Computed values

Ba$_2$LaSbO$_6$ (Fm-3m, No. 225) was studied in r²SCAN0, where its computed E$_g$^dir equals 7.080 eV.

lead hafnium sulfide (PbHfS$_3$) (R-3, No. 148) was studied in HSE06 hybrid DFT, where its computed E$_g$^dir equals 2.506 eV.

the Mg-Sc-Al compound MgSc$_4$Al$_5$ (P4/mmm, No. 123) ((001) biaxial strain, ε = +1.5%) was studied in DFT (PBEsol), where its density of states within about 0.2 eV of the Fermi energy equals 0.564 states/eV per atom, its strain energy equals 1.573 meV per atom and its average in-plane stress (tensile positive) equals 0.930 GPa.

HfO2 (P42/nmc) (+1.5% shear strain between [001] and [110]) was studied in HSE06 hybrid DFT (remark: doubtful: two programs disagree under PBEsol), where its mean NN distance equals 2.051 angstrom, its minimum first-shell distance around O equals 2.051 angstrom and its longest O bond length in the first coordination shell equals 2.055 angstrom.

La5Pb2O12 (C2/m) was studied in BLYP, where its computed bandgap equals 0.00 eV.

Sr3Ta2TiO9 (P-3m1) (-0.8% uniaxial strain along [11-20]) was studied in r2SCAN meta-GGA, where its cell length a equals 5.646 angstrom, its unit-cell parameter c equals 6.944 angstrom, its ρ$_{calc}$ equals 7.109 g/cm3, its mean NN distance equals 2.148 angstrom, its minimum first-shell distance around Ti equals 1.990 angstrom and its longest Ti bond length in the first coordination shell equals 1.999 angstrom.

Within r2SCAN meta-GGA, the Fe-Pd-Ni compound Fe$_4$Pd$_3$Ni (I4/mmm, No. 139) ((001) biaxial strain, ε = -0.8%) is found to have a density of states within about 0.2 eV of the Fermi energy of 0.556 states/eV per atom, a spin polarisation of the electronic states near the Fermi level of -54.40 % and a largest local magnetic moment (spin contribution) of 3.065 μ_B.

Within r2SCAN meta-GGA, the Ce-Pt-Zn compound CePt$_2$Zn$_3$ (P6/mmm, No. 191) (remark: doubtful) is found to have an enthalpy of formation of -0.74 eV/atom.

Within rVV10, PdSe (palladium monoselenide) (R-3m, No. 166) is found to have a mean atomic volume of 20.5 Å^3/atom. Experimentally, PdSe (P42/mbc) has a volume of 19.50 Å³/atom (153 K, diffraction).

Within HLE17, trigonal RbCuInF6 (#163) is found to have a magnetic moment per atom of 0.11 μB per atom.

silver lithium indium telluride (AgLiIn$_2$Te$_4$) (I-4, No. 82) was studied in AM05 (remark: doubtful: it includes the strain energy of another functional's geometry), where its enthalpy of formation equals -0.40 eV/atom.

tetragonal SrCuO$_2$ was studied in r2SCAN meta-GGA, where its density of states within about 0.2 eV of the Fermi energy equals 0.175 states/eV per atom, its ⟨v$_F$⟩ equals 6.866 10⁵ m/s, its G$_{Hill}$ equals 73.42 GPa, its E$_{VRH}$ equals 183.9 GPa, its elastic stiffness coefficient c$_{11}$ equals 271.4 GPa and its elastic stiffness coefficient c$_{12}$ equals 123.4 GPa.

Within PET-OMAD-S (machine-learned potential), ZrHg2Sb (I-4m2) is found to have a bulk modulus B$_0$ of 90 GPa.

SnPt4S10 (C2/m) (at 3 GPa) was studied in rev-vdW-DF2, where its mean atomic volume equals 18.0 Å^3/atom.

Hf$_2$TaC$_2$N (Imm2, No. 44) was studied in r2SCAN meta-GGA, where its enthalpy of formation equals -1.27 eV/atom.

Within SCAN0, Cs$_2$MgIBr$_3$ (Immm, No. 71) (at p = 1.5 GPa) is found to have a computed bandgap of 5.55 eV.

tetragonal UFe4Al8 (#139) was studied in r²SCAN+SOC (remark: doubtful), where its density of states within about 0.4 eV of the Fermi energy equals 0.601 states/eV per atom, its largest local magnetic moment (spin contribution) equals 2.287 μ_B and its largest single-atom μ$_{orb}$ (magnitude) equals 1.076 μ_B. Experimentally, it has an ordered moment of 1.08 μB (for Fe, the antiferromagnetic component of a canted Fe moment, at 4.2 K, by neutron diffraction, on a single crystal).

Within AM05, the Ba-La-Zn compound Ba$_3$LaZn$_4$ (P4/mmm, No. 123) is found to have a density of states within about 0.2 eV of the Fermi energy of 0.796 states/eV per atom.

barium titanium oxide (Ba$_6$TiO$_8$) (Fm-3m, No. 225) was studied in HSE06 hybrid DFT (remark: doubtful: two programs disagree under PBEsol), where its elastic stiffness coefficient c$_{11}$ equals 143.2 GPa.

yttrium scandium bismuth telluride (Y$_2$Sc$_2$BiTe$_3$) (Cmmm, No. 65) was studied in WC (remark: doubtful: it includes the strain energy of another functional's geometry), where its enthalpy of formation equals -1.15 eV/atom.

Within DFT (PBEsol), AgZn5 (I4/mcm) is found to have a computed bandgap of 0.00 eV.

AgSbF$_4$ (P4/mmm, No. 123) was studied in RPA@r²SCAN, where its enthalpy of formation equals -1.83 eV/atom.

KAuCl4 (#14) (+1.6% uniaxial strain along [010]) was studied in WC (remark: doubtful), where its m$_h$* (harmonic average over directions) equals 3.019 m_e.

Within DFT (PBEsol), DyNb2Al4 (I4/mmm) is found to have a ρ$_{calc}$ of 5.965 g/cm3, a mean NN distance of 2.721 angstrom, a cell length a of 6.873 angstrom, a unit-cell parameter c of 5.378 angstrom and an average of the 20 shortest interatomic distances from the Dy site of 3.385 angstrom.

Within DFT-LDA, titanium tungsten oxide (TiWO$_4$) (C2/m, No. 12) (at the lattice parameters of TiVO$_4$) is found to have a density of states within about 0.4 eV of the Fermi energy of 0.484 states/eV per atom.

Within DFT (PBEsol), CeAs5 (P21/m) is found to have a magnetic moment per atom of 0.07 μB per atom.

Within PET-MAD-S 1.6 (machine-learned potential), IrSe2 (Pa-3) is found to have a mean atomic volume of 18.5 Å^3/atom. When IrSe2 (Pnma) is measured, the volume is 19.35 Å³/atom (diffraction).

Within HSE06 hybrid DFT, hafnium iron platinum antimonide (Hf$_2$FePtSb$_2$) (I-42d, No. 122) ((001) biaxial strain, ε = +2.4%) is found to have a computed E$_g$^dir of 1.507 eV, a m$_h$* (harmonic average over directions) of 0.340 m_e, a strain energy of 20.17 meV per atom and an average in-plane stress (tensile positive) of 6.620 GPa.

Within r²SCAN+SOC, Ta4InSnC2 (P-6m2) is found to have a computed bandgap of 0.00 eV.

Within DFT-LDA, cesium rubidium tin iodide (CsRbSnI$_6$) (P4$_2$/mmc, No. 131) is found to have a max. Γ phonon freq. (computed cell) of 160.0 cm-1 and a ΔE relative to the F-43m configuration of 0.341 meV per atom.

sodium lithium rhodium sulfide (NaLi$_2$Rh$_3$S$_6$) (R-3, No. 148) (uniaxial strain ε = +0.8% along [0001]) was studied in DFT (PBEsol), where its m$_h$* (harmonic average over directions) equals 1.259 m_e, its strain energy equals 0.238 meV per atom and its uniaxial stress σ (positive in tension) equals 0.588 GPa.

the Fe-Rh-In compound FeRh$_2$In (P4/mmm, No. 123) (P4/mmm ordered phase, 33% dissimilar pairs) was studied in DFT (PBEsol), where its density of states within about 0.4 eV of the Fermi energy equals 0.826 states/eV per atom, its spin polarisation of the electronic states near the Fermi level equals -64.43 %, its largest local magnetic moment (spin contribution) equals 3.168 μ_B, its magnetocrystalline anisotropy K per atom (K > 0 for an easy axis) equals -0.156 meV per atom, its K$_{MCA}$ (> 0 for an easy axis) equals -1.715 MJ/m³ and its M$_{orb}$ for the most magnetic atomic species equals 0.052 μ_B.